{"compound": "TiSi2", "system": "(001) film, about 7 Å thick, with Al for the outermost Si", "method": "GGA-PBE", "E_vac − E_F [eV]": 4.60}
{"compound": "PtCu3", "space_group": "Pm-3m", "system": "(111) surface, 6.5 Å film", "method": "GGA-PBE", "E_vac − E_F [eV]": 5.11}
{"compound": "VNbSe4", "space_group": "Cmmm", "system": "(100) surface, 17.3 Å film", "method": "GGA-PBEsol", "E_vac − E_F [eV]": 5.01}
{"compound": "AgCo(10-10) slab", "space_group": "R-3m", "system": "5.5-Å-thick slab", "method": "LDA", "E_vac − E_F [eV]": 4.68}
{"compound": "TiHfGe2Si2(100) slab", "space_group": "C2", "system": "8.8-Å-thick slab", "method": "r²SCAN", "E_vac − E_F [eV]": 4.11}
{"compound": "FeB-type titanium monosilicide(100) slab", "system": "9.7-Å-thick slab", "method": "GGA-PBEsol", "E_vac − E_F [eV]": 3.01}
{"compound": "γ-CuTi(100) slab", "space_group": "P4/nmm", "system": "4.6-Å-thick slab", "method": "GGA-PBEsol", "E_vac − E_F [eV]": 3.75}
{"compound": "TaAsBr", "system": "neutral Ta-site vacancy (VTa) in a sheet, 36-site supercell", "method": "r²SCAN", "remark": "doubtful", "E_vac − E_F [eV]": 4.28}
{"compound": "PtTe2 (platinum ditelluride)", "system": "(10-10) thin film, thickness of about 10 Å, with substitution of the outermost Te by Se", "method": "GGA-PBE", "E_vac − E_F [eV]": 5.25}
{"compound": "Ni2AsBi(11-20) slab", "space_group": "P-6m2", "system": "5.7-Å-thick slab", "method": "r²SCAN", "E_vac − E_F [eV]": 4.56}
{"compound": "ZrCs2PAs(100) slab", "space_group": "Immm", "system": "10.4-Å-thick slab", "method": "GGA-PBE", "E_vac − E_F [eV]": 2.80}
{"compound": "SnBi", "space_group": "I-4m2", "system": "(100) surface, 15.5 Å film", "method": "GGA-PBE", "E_vac − E_F [eV]": 4.06}
{"compound": "NiPdSi2(010) slab", "space_group": "P21/m", "system": "6.8-Å-thick slab", "method": "GGA-PBEsol", "E_vac − E_F [eV]": 4.77}
{"compound": "ZrSeTe", "space_group": "P3m1", "system": "two-dimensional crystal, 3-layer", "method": "PBE+D3(BJ)", "remark": "doubtful", "E_vac − E_F [eV]": 4.88}
{"compound": "NbW4", "space_group": "I4/mmm", "system": "(110) surface, 4.5 Å film", "method": "GGA-PBEsol", "E_vac − E_F [eV]": 4.60}
{"compound": "CrB2 (chromium diboride)", "system": "(11-20) thin film, thickness of about 7 Å, with substitution of the outermost Cr by Mo", "method": "GGA-PBEsol", "E_vac − E_F [eV]": 5.20}
{"compound": "hexagonal close-packed palladium(10-10) slab", "system": "7.1-Å-thick slab", "method": "GGA-PBE", "remark": "doubtful: the cells may differ in a second way, such as a distortion that only some of them made, so their differences needn't come from the stated change", "E_vac − E_F [eV]": 5.27, "expt.": "Pd (Fm-3m): work function = 4.99 eV (Richardson value, thermionic emission)"}
{"compound": "ZnTi2", "system": "(001) thin film, ca. 11 Å thick", "method": "LDA", "E_vac − E_F [eV]": 4.26}
{"compound": "C (carbon)", "space_group": "R-3m", "system": "two-dimensional crystal, 3-layer", "method": "rev-vdW-DF2", "E_vac − E_F [eV]": 4.46, "expt.": "C (graphene, P63/mmc): work function = 4.39 eV (monolayer, threshold X-PEEM)"}
{"compound": "WSSe", "system": "substitutional As on the S site (AsS) in a sheet, 1 out of 12", "method": "GGA-PBE", "remark": "doubtful", "E_vac − E_F [eV]": 5.07}
{"compound": "CdSnAs2", "space_group": "R-3m", "system": "(11-20) surface, 6.0 Å film", "method": "rSCAN", "E_vac − E_F [eV]": 4.31}
{"compound": "Cr (elemental chromium)", "space_group": "Im-3m", "system": "(111) face, 4.9-Å-thick slab", "method": "r²SCAN", "E_vac − E_F [eV]": 4.19, "expt.": "Cr (Im-3m): work function = 4.58 eV (zero-temperature intercept of linear fit in T)"}
{"compound": "CuCrS2", "space_group": "R3m", "system": "(11-20) surface, 5.2 Å film", "method": "GGA-PBEsol", "E_vac − E_F [eV]": 4.98}
{"compound": "mitrofanovite Pt3Te4(10-11) slab", "space_group": "R-3m", "system": "3.5-Å-thick slab", "method": "GGA-PBE", "E_vac − E_F [eV]": 5.00}